[r²SCAN+rVV10] PtTe [R-3m]: volume = 22.9 Å³/atom; vs lab value: volume = 22.65 Å³/atom (diffraction)
[HSEsol] geikielite (TiMgO3) (remark: the highest polar mode's): TO phonon at Γ = 736 cm⁻¹
[HSE06+D3] calcite-type MgCO3 (remark: of the electrons alone, at long wavelengths): refractive index = 1.62, birefringence = 0.172; vs lab value: refractive index = 1.65 (magnesite, at 589 nm, mean of the principal indices), size of the birefringence = 0.2 (magnesite, at 589 nm)
[DFT-HSE06] InBiBa2S5 [Cmc21]: computed band gap = 2.33 eV; vs lab value: band gap = 1.55 eV (UV-vis-NIR optical absorption)
[SCAN] NaInTe2O6 [Pbca]: formation energy = -1.48 eV/atom
[HSEsol] Ta4AlC3 [P63/mmc]: formation energy = -0.66 eV/atom
[r²SCAN+U] CuBaB2O5 [C2]: formation energy = -2.49 eV/atom
[DFT (LDA)] stibnite-type Bi2S3: lattice constant a = 11.012 Å, lattice constant b = 3.940 Å, lattice constant c = 10.833 Å; vs lab value: a = 11.354, b = 3.991, c = 11.188 Å (diffraction, on the paper's own axes)
[DFT (LDA)] YCl3 [C2/m]: lattice constant a = 6.765 Å, lattice constant b = 11.621 Å, lattice constant c = 6.150 Å, cell angle β = 111.29 degrees; vs lab value: a = 6.92, b = 11.94, c = 6.44 Å (diffraction, on the paper's own axes)
[G0W0@HSE06] CdSiP2 [I-42d], on the r2SCAN structure: computed least direct gap = 2.33 eV; vs lab value: smallest direct gap = 2.75 eV (chalcopyrite, 300 K, A, B, C transitions unresolved, electroreflectance)
[OFR2] inverse Heusler GaCoFe2: net magnetic moment = 1.34 μB/atom; vs lab value: GaCoFe2 (L2_1, Fm-3m): saturation moment per atom = 1.27 μB
[AFQMC] scheelite-type SrMoO4 [I41/a], on the r2SCAN structure: cohesive energy = 5.87 eV per atom
[RPBE] Cr3C2 [Pnma]: formation energy = -0.06 eV/atom; vs lab value: formation enthalpy = -87.8 kJ/mol (orthorhombic, 298 K)
[r²SCAN0] Al2SrO4 [P21]: computed band gap = 7.12 eV; vs lab value: band gap = 6.5 eV
[BLYP] tetragonal LaC2 [I4/mmm]: volume = 18.0 Å³/atom; vs lab value: volume = 16.95 Å³/atom (diffraction)
[HSE06+D3] Ag8SnSe6 [Pmn21] (remark: it relaxed far from the starting structure): volume = 21.9 Å³/atom; vs lab value: volume = 22.80 Å³/atom (diffraction)